Calculations on GeSe2O6 [P21/c] (+1% biaxial strain in the (100) plane) with r2SCAN yield an energy difference ΔE with respect to the unstrained lattice of 0.690 meV atom⁻¹ and a direction-averaged in-plane stress σip (positive for tension) of 0.771 GPa.

With r²SCAN+D3(BJ), we obtain for Mo3SSe4Te [Cm] (-3.6% biaxial strain in the (100) plane, other dimensions held) (remark: without LO-TO splitting) a highest Γ-point phonon frequency of 415 cm^-1.

Calculations on CaCdC2N4 [No. 166] ((1+1) SL) with DSH yield a calculated band gap Eg of 5.2 eV.

Calculations on NbTiZnIn [No. 99] (at the lattice parameters of HfTiZnIn) with HISS yield a calculated band gap Eg of 0.0 eV.

Calculations on V4CuZn [No. 123] with r2SCAN yield a density of states N(E) averaged over approximately EF ± 0.2 eV of 0.715 states/eV per atom.

With PBEsol, we obtain for Ba2NF [No. 166] an elastic tensor component C33 of 74.49 GPa, an elastic tensor component C44 of 22.92 GPa, a polycrystalline Poisson's ratio ν (Hill average) of 0.296, a longitudinal wave speed cL in a polycrystal of 3.900 km s⁻¹, a speed of sound (shear waves, polycrystal) of 2.099 km s⁻¹ and a θD^el of 247.1 K.

With PBEsol, we obtain for CoGa2Se4 [No. 121] (ε_biax = -0.75% in the (001) plane) a V/N of 23 Å³ per atom.

With PBEsol, we obtain for MgZn5S4Te2 [Cm] a bulk modulus K of 62 GPa.

With r2SCAN, we obtain for yttrium(III) bromide [No. 148] (remark: doubtful: it includes the strain energy of another functional's geometry) an E_form of -2.3 eV/atom. As measured, it has a formation enthalpy of -845.6 kJ/mol, or -2.191 eV/atom (298 K, solution calorimetry in 4 N HX).

With HSE06, we obtain for V2Mo2SSe7 [No. 156] (remark: doubtful) a calculated band gap Eg of 0.3 eV.

With r²SCAN+D3(BJ)-ATM, we obtain for LuInTa2O8 [No. 8] (remark: doubtful: it includes the strain energy of another functional's geometry) an E_form of -3.0 eV/atom.

Calculations on CaMgAgAuZn [No. 20] with MS1 yield an E_form of -0.5 eV/atom.

Calculations on ErPtP [No. 216] with rVV10+U yield a bulk modulus K of 107 GPa.

With PBEsol, we obtain for Hf2ZrS6 [No. 8] an E_form of -1.5 eV/atom.

Calculations on GaBNP [No. 156] (ε_biax = -3.6% in the (0001) plane) with PBEsol yield a lowest zone-center optical phonon frequency (negative if imaginary) of 158.6 cm^-1, a κl,avg (300 K) of 200.5 W/mK, a 300 K lattice thermal conductivity (LTC) transverse to the c axis of 233.2 W/mK, a lattice contribution to the c-axis thermal conductivity at 300 K of 135.0 W/mK and an average lattice thermal conductivity of the isotopically pure crystal at 300 K of 219.5 W/mK.

With HLE16, we obtain for In2Ga2AlN5 [No. 160] a hole conductivity effective mass (directional harmonic mean) of 0.547 m_0.

With AM05, we obtain for Nb6Mo2WPt3 [No. 71] (remark: doubtful: the cells may differ in a second way, such as a distortion that only some of them made, so their differences needn't come from the stated change) a density of states N(E) averaged over approximately EF ± 0.4 eV of 1.022 states/eV per atom.

With HSE06, we obtain for CsRbBr2 [No. 187] ((1+1) SL) a calculated band gap Eg of 5.1 eV.

With vdW-DF-cx, we obtain for HfNi2As2 [No. 164] an E_form of -0.5 eV/atom.

Calculations on HfNbV2N4 [No. 156] with vdW-DF3-opt1 (remark: doubtful: it includes the strain energy of another functional's geometry) yield an E_form of -1.4 eV/atom.

With PET-MAD-S 1.6 (machine-learned potential), we obtain for Y2ZnGa [Amm2] an E_form of -0.6 eV/atom.

With HSE06+BSE, we obtain for TiGeO4 [I-4m2] a ground-state direct-exciton binding energy of 0.446 eV, a lowest bright exciton energy of 3.846 eV and a refractive index at 589 nm including excitonic effects of 2.333.

Calculations on Sn4S5 [I4/m] with PBEsol yield a V/N of 24 Å³ per atom.

Calculations on Zr4Mo4Al3Ga [Amm2] (+2.4% biaxial strain in the (001) plane, other dimensions held) with HSE06 yield a calculated band gap Eg of 0.0 eV.

Calculations on CrFeCoGa [No. 216] (at the lattice parameters of CrFeCoSi) with PBEsol (remark: doubtful; without LO-TO splitting) yield a highest Γ-point phonon frequency of 328 cm^-1.

With PET-OMAD-S (machine-learned potential), we obtain for AgCu2Al [No. 123] a lowest zone-center optical phonon frequency (negative if imaginary) of 97.53 cm^-1.

Calculations on 2H-WTe2 [P63/mmc] (+2% uniaxial strain along [0001]) with rev-vdW-DF2 yield a V/N of 26 Å³ per atom.

Calculations on NbCo2Zn [No. 225] with r2SCAN (remark: without LO-TO splitting) yield a highest Γ-point phonon frequency of 234 cm^-1.

Calculations on Sr4AuGa [No. 123] with PBEsol yield a ρλ perpendicular to the c-axis of 18.80 10⁻¹⁶ Ω m², a c-axis resistivity–mean free path product of 21.06 10⁻¹⁶ Ω m², a polycrystalline Poisson's ratio ν (Hill average) of 0.255, a longitudinal wave speed cL in a polycrystal of 2.866 km s⁻¹, a speed of sound (shear waves, polycrystal) of 1.645 km s⁻¹ and a θD^el of 166.3 K.

With r2SCAN, we obtain for TiNi2Si [No. 225] a calculated band gap Eg of 0.0 eV.

With PBEsol, we obtain for ZrAgZn2 [No. 225] a bulk resistivity at room temperature of 26 μΩ-cm.

With r2SCAN, we obtain for K2BaPtO4 [I-4m2] (remark: without LO-TO splitting) a highest Γ-point phonon frequency of 701 cm^-1.